Within PBEsol+SOC, WFe$_{3}$ (P4/mmm) is found to have an electronic density of states near the Fermi level (within about 0.2 eV) of 0.732 states/eV per atom, a largest single-site spin moment (m$_{max}$) of 2.553 μB and a maximum on-site orbital magnetic moment (absolute value) of 0.074 μB. Within vdW-DF2, MgCdPd$_{4}$Ga$_{2}$ (P4/mmm) is found to have an electronic density of states near the Fermi level (within about 0.2 eV) of 0.449 states/eV per atom. Within r2SCAN, Cs$_{3}$O$_{4}$F (I4/mmm) is found to have an electronic density of states near the Fermi level (within about 0.2 eV) of 1.596 states/eV per atom. Nb3S4Se2 (P3m1) was studied in LDA, where its electronic density of states near the Fermi level (within about 0.2 eV) equals 0.930 states/eV per atom. TiNb$_{2}$Ru$_{4}$Al (R$\bar{3}$m) (+2% biaxial strain in the (0001) plane) was studied in PBEsol, where its electronic density of states near the Fermi level (within about 0.2 eV) equals 0.486 states/eV per atom, its total energy per atom referenced to zero strain equals 14.29 meV per atom and its mean in-plane normal stress in the tension-positive convention equals 7.547 GPa. WMoRuNi (Pmm2) (+0.8% uniaxial strain along [010]) was studied in r2SCAN, where its electronic density of states near the Fermi level (within about 0.2 eV) equals 0.929 states/eV per atom, its ⟨v$_{F}$⟩ equals 3.575 10⁵ m/s, its total energy per atom referenced to zero strain equals 0.950 meV per atom and its uniaxial stress (tension positive) equals 2.837 GPa. V$_{5}$RhZn$_{2}$ (P$\bar{4}$m2) was studied in r2SCAN, where its electronic density of states near the Fermi level (within about 0.2 eV) equals 1.188 states/eV per atom. Within PBEsol+SOC, GdSc$_{2}$ZnN (P4/mmm) is found to have an electronic density of states near the Fermi level (within about 0.2 eV) of 0.797 states/eV per atom, a largest single-site spin moment (m$_{max}$) of 6.825 μB and a maximum on-site orbital magnetic moment (absolute value) of 0.019 μB. Mo$_{2}$SnSe$_{6}$ (Cm) (-1.6% biaxial strain in the (001) plane) was studied in r²SCAN+D3(BJ), where its electronic density of states near the Fermi level (within about 0.2 eV) equals 0.291 states/eV per atom, its total energy per atom referenced to zero strain equals 3.657 meV per atom and its mean in-plane normal stress in the tension-positive convention equals -1.569 GPa. Measurements on Ni3Al (Pm-3m) find an ordered moment of 0.075 μB (cubic Cu3Au type (L1_2), for Ni, magnetisation). L12 trinickel aluminide was studied in rSCAN, where its electronic density of states near the Fermi level (within about 0.2 eV) equals 0.584 states/eV per atom, its ⟨v$_{F}$⟩ equals 3.084 10⁵ m/s, its spin polarisation in the vicinity of the Fermi level equals -63.31 % and its largest single-site spin moment (m$_{max}$) equals 0.351 μB. Within HSE12, V$_{2}$GaC (P6$_{3}$/mmc) (+2% biaxial strain in the (0001) plane) is found to have an electronic density of states near the Fermi level (within about 0.2 eV) of 0.397 states/eV per atom, a total energy per atom referenced to zero strain of 10.91 meV per atom and a mean in-plane normal stress in the tension-positive convention of 6.747 GPa. Within PBEsol, Pt$_{4}$Cu$_{3}$Ag$_{2}$ (Imm2) (on the lattice of Rh4Cu3Ag2) is found to have an electronic density of states near the Fermi level (within about 0.2 eV) of 0.702 states/eV per atom.